Simulation summary

## orthorhombic W-Ru-Co-Pt compound WRuCoPt (Pmmm)
r2SCAN results
formation enthalpy: -0.08 eV/atom

## tetragonal CaIr2SiGe (I4mm), (100) biaxial strain, ε = +1%
HSE06 results
minimum optical phonon frequency ω_min at the Γ point (imaginary modes negative): 124.6 cm-1

## rhombohedral CoCrO3 (cobalt chromium oxide) (R-3)
SOGGA results
magnetic moment: 0.60 μB/atom

## W4MoC5 (Amm2)
HSE06 results
volume per atom: 10.3 Å³ per atom

## trigonal HfSSe (P3m1), (0001) biaxial strain, ε = -1.6%
r2SCAN+D3(BJ) results
strain component in the direction normal to (0001): 0.666 %

## tetragonal Sc-In compound Sc8In (I4/mmm)
r2SCAN results
volume per atom: 24.3 Å³ per atom

## trigonal ordered CdBe2S1.5Se1.5 (P3m1)
LDA results
effective mass of electrons: 0.23 m0

## CsIrS2 (R3m)
PBEsol results
effective mass of electrons: 0.48 m0

## VPbO2 (R-3m), +1% uniaxial strain along [11-20]
optB88-vdW results
magnetic moment: 0.45 μB/atom

## ScAu5 (P4/mmm), on the lattice of YAu5
r2SCAN results
bulk resistivity at room temperature: 23.3 uOhm cm

## orthorhombic Ta-Mo compound Ta2Mo3 (Fmmm)
MACE-MPA-0 (machine-learned potential) results
remark: without LO-TO splitting
highest phonon wavenumber at q = 0 (without LO–TO splitting): 237 cm-1

## tetragonal CaGaAlS4 (calcium gallium aluminum sulfide) (P4/nbm)
LDA results
remark: doubtful: it includes the strain energy of another functional's geometry
formation enthalpy: -1.37 eV/atom

## tetragonal Sc-Ag-Ga compound ScAg2Ga (P4/mmm)
PBEsol results
near-Fermi-level density of states (DOS, window half-width ≈ 0.2 eV): 0.450 states/eV per atom
mean carrier speed at the Fermi energy: 5.254 10⁵ m/s
arithmetic mean of the Voigt and Reuss shear moduli: 16.33 GPa
polycrystalline Young's modulus (Hill): 46.22 GPa
elastic stiffness coefficient c11: 98.55 GPa
elastic stiffness coefficient c12: 88.68 GPa

## orthorhombic SrCa4Bi2O2 (strontium calcium bismuth oxide) (Pmm2)
r2SCAN0 results
alloy formation enthalpy from the P4/mmm parent compounds Sr5Bi2O2 and Ca5Bi2O2: 10.39 meV/atom

## orthorhombic Ta-W-Mo compound TaW3Mo4 (Pmmm)
r2SCAN results
volume per atom: 16.0 Å³ per atom

## Mg2ZnO3 (I4/mmm), at 8 GPa
PBEsol results
volume per atom: 9.1 Å³ per atom

## β-silicon nitride, (0001) biaxial strain, ε = +0.5%
GFN1-xTB (tight binding) results
volume per atom: 11.4 Å³ per atom
lab value: unstrained Si3N4 (P63/m): volume = 10.39 Å³/atom (200 K, diffraction)

## Ag6AsPS8 (Pm)
r2SCAN+D4 results
alloy formation enthalpy from the Pmn21 parent compounds Ag3PS4 and Ag3AsS4: 0.982 meV/atom

## tetragonal LuPd2Ge2 (lutetium palladium germanide) (I4/mmm)
r2SCAN results
volume per atom: 17.8 Å³ per atom

## orthorhombic Au2GeTe3 (Cmc21), using the Au2SiTe3 cell parameters
r2SCAN+D3(BJ) results
remark: without LO-TO splitting
highest phonon wavenumber at q = 0 (without LO–TO splitting): 245 cm-1

## Zn2ZrTiO6 (R3)
PBEsol results
minimum optical phonon frequency ω_min at the Γ point (imaginary modes negative): 102.7 cm-1
average high-frequency dielectric constant: 5.682
mean long-wavelength refractive index: 2.384
birefringence Δn (n_e − n_o): -0.071

## In2Al3As3Sb2 (R3m)
optB88-vdW results
remark: doubtful: it includes the strain energy of another functional's geometry
formation enthalpy: -0.28 eV/atom

## orthorhombic Nb-V compound Nb5V (Cmmm)
PBEsol results
Debye temperature from elastic constants: 238.2 K

## chalcopyrite silver aluminum selenide (I-42d), under uniaxial strain of +2% in the [001] direction
HSE06 results
remark: without LO-TO splitting
highest phonon wavenumber at q = 0 (without LO–TO splitting): 360 cm-1